Simulation summary

FeAlRh$_{2}$O$_{6}$ [R3] was studied in r²SCAN+U, where its calculated least direct gap equals 1.36 eV.
Ga3ZrO6 [P21/c] was studied in r2SCAN, where its calculated least direct gap equals 2.82 eV.
Within HSE06, hematite (diiron trioxide) is found to have a calculated least direct gap of 3.44 eV, a density of 5.28 g/cm³ and an energy above competing phases of -114 meV/atom. As measured, it has a smallest direct gap of 2.58 eV (corundum, photoelectrochemical spectral response) and a density of 5.12 g/cm³ (given as specific gravity).
Within r²SCAN+rVV10, VSb$_{2}$Se$_{7}$ [P$\bar{1}$] is found to have a calculated least direct gap of 0.47 eV.
Ag5(BF4)2F4 [P-1] was studied in HSE06, where its calculated least direct gap equals 2.16 eV.
Within HSEsol, Cs$_{4}$AuInSn$_{3}$ [P1] is found to have a calculated least direct gap of 0.81 eV, a calculated band gap with spin-orbit coupling of 0.72 eV, a density of 4.46 g/cm³ and an energy above competing phases of 49 meV/atom.
BaLaSn2N3 [Cmcm] was studied in r2SCAN, where its calculated least direct gap equals 0.18 eV.
BaAg4O3 [Cmcm] was studied in r2SCAN, where its calculated least direct gap equals 1.11 eV.
Within HSE06, famatinite Cu$_{3}$SbS$_{4}$ [I$\bar{4}$2m] is found to have a calculated least direct gap of 0.43 eV. In experiments on Cu3SbS4 (I-42m), the band gap is 0.74 eV (famatinite, 298 K).
TmY$_{3}$Se$_{3}$S$_{3}$ [I2$_{1}$3] was studied in HSE06 (remark: 4f levels left out), where its calculated least direct gap equals 2.82 eV.
Ni$_{2}$WO$_{6}$ [P4$_{2}$/mnm] was studied in r²SCAN+U, where its calculated least direct gap equals 0.86 eV.
Within r²SCANh, Cs$_{2}$Au$_{2}$Bi [P$\bar{3}$m1] is found to have a calculated least direct gap of 1.99 eV, a calculated band gap with spin-orbit coupling of 1.49 eV, a density of 7.10 g/cm³ and an energy above competing phases of 34 meV/atom.
KP$_{3}$I$_{4}$ [P2$_{1}$/c] was studied in HSE06, where its calculated least direct gap equals 2.32 eV and its calculated band gap with spin-orbit coupling equals 2.24 eV.
LiCaP [P6$_{3}$mc] was studied in r2SCAN, where its calculated least direct gap equals 1.45 eV.
Within r2SCAN, CaB$_{2}$TeO$_{6}$ [Cc] is found to have a calculated least direct gap of 4.16 eV.
KBa2Mn2As3 [Cmcm] was studied in HSE06, where its calculated least direct gap equals 1.27 eV.
Within HSE06, Ba$_{3}$Re$_{2}$O$_{7}$ [Cmcm] is found to have a calculated least direct gap of 2.11 eV, a density of 8.58 g/cm³ and an energy above competing phases of 47 meV/atom.
Within r2SCAN, anatase hafnium(IV) oxide (nonmagnetic calculation) is found to have a calculated least direct gap of 5.27 eV. In the lab, HfO2 (monoclinic, P21/c) shows a smallest direct gap of 5.61 eV (powder, 300 K, diffuse reflectance).
Cd$_{2}$TaN$_{3}$ [Cmc2$_{1}$] was studied in B3LYP, where its calculated least direct gap equals 3.25 eV, its calculated band gap with spin-orbit coupling equals 2.57 eV, its density equals 7.80 g/cm³ and its energy above competing phases equals 173 meV/atom.
Zn$_{3}$Fe$_{2}$SiS$_{8}$ [Pc] was studied in HSE06, where its calculated least direct gap equals 2.40 eV.
Mg$_{2}$(CH$_{2}$O$_{2}$N)(BO$_{3}$) [Ama2] was studied in HSE06, where its calculated least direct gap equals 6.27 eV.
Within r²SCANh, LiMgHf$_{2}$Ir$_{2}$AlSn [R3m] is found to have a calculated least direct gap of 2.02 eV, a calculated band gap with spin-orbit coupling of 2.02 eV, a density of 11.68 g/cm³ and an energy above competing phases of 22 meV/atom.
Rb$_{3}$AuO (rubidium auride oxide) [Pnma] was studied in HSE06, where its calculated least direct gap equals 1.81 eV.
Within HSE06, C-type gallium metaphosphate is found to have a calculated least direct gap of 7.29 eV.
Within r²SCAN+rVV10, Ta(BF4)F4 [C2/m] is found to have a calculated least direct gap of 5.99 eV.
β′-diarsenic tritelluride was studied in HSE06, where its calculated least direct gap equals 0.72 eV. Experiment gives As2Te3 (C2/m) a band gap of 1.0 eV (298 K).
Within HSE06, Na$_{12}$Mg$_{2}$W$_{3}$O$_{17}$ [P$\bar{1}$] is found to have a calculated least direct gap of 4.31 eV and a calculated band gap with spin-orbit coupling of 4.26 eV.
Within HSE06, CsBi$_{11}$Fe$_{12}$MoO$_{38}$ [Imm2] is found to have a calculated least direct gap of 2.53 eV.
Cs$_{10}$Rb$_{2}$TiPb$_{5}$Sn$_{3}$S$_{4}$ [P2$_{1}$/m] was studied in HSE06, where its calculated least direct gap equals 1.61 eV.
Within HSE06, NaBaTiTaO6 [F-43m] is found to have a calculated least direct gap of 3.37 eV, a density of 6.50 g/cm³ and an energy above competing phases of 24 meV/atom.
Within HSE06, Co$_{2}$IrO$_{6}$ [P$\bar{3}$1m] is found to have a calculated least direct gap of 1.12 eV.
Ag$_{2}$TeO$_{3}$ (silver(I) tellurite) [P2$_{1}$/c] was studied in r²SCANh, where its calculated least direct gap equals 3.11 eV, its calculated band gap with spin-orbit coupling equals 2.91 eV, its density equals 7.07 g/cm³ and its energy above competing phases equals 25 meV/atom.